Formula	Symmetry	Case	experiment	Functional	Remark	Result
Ti3W2MoB4	Amm2	-	-	r²SCAN	-	net moment 0.00 μB per atom
Ir3RuO8	Immm	-	-	r²SCAN	-	bulk modulus 289 GPa
Mg3Li2Si2	R-3m	(01-12) surface	-	r²SCAN	-	work function 2.88 eV
Fe2Hf3Si3	Cmcm	(010) surface, no spin	-	GGA-PBEsol	-	surface energy 1.99 J/m²
AlCa3N3	P21/c	-	-	derived from G₀W₀@HSE06	-	widening of HSE06's gap by G0W0 0.51 eV
V3P	P42/n	-	-	r²SCAN	-	density 5.99 g/cm³; energy above competing phases -82 meV/atom; cohesive energy 5.09 eV/atom; states at Fermi level 0.64 per eV per atom
CaNaAsO4	Pnma	-	-	HSE	-	theoretical band gap 5.71 eV
Cs3SbH2	Pnma	-	-	r²SCAN	-	net moment 0.00 μB per atom
Rb2SiCl6	Fm-3m	-	-	AFQMC on cohesion (against r²SCAN+rVV10)	-	correction by AFQMC to the cohesive energy 0.00 eV per atom
Ga2CaO4	C2	-	-	HSE	-	theoretical band gap 4.56 eV
SiC2N4	Pn-3m	(221) surface	-	r²SCAN	may be polar	surface energy 1.23 J/m²
Sc4C3	I-43d	-	bulk modulus 157 GPa	r²SCAN+rVV10	-	bulk modulus 122 GPa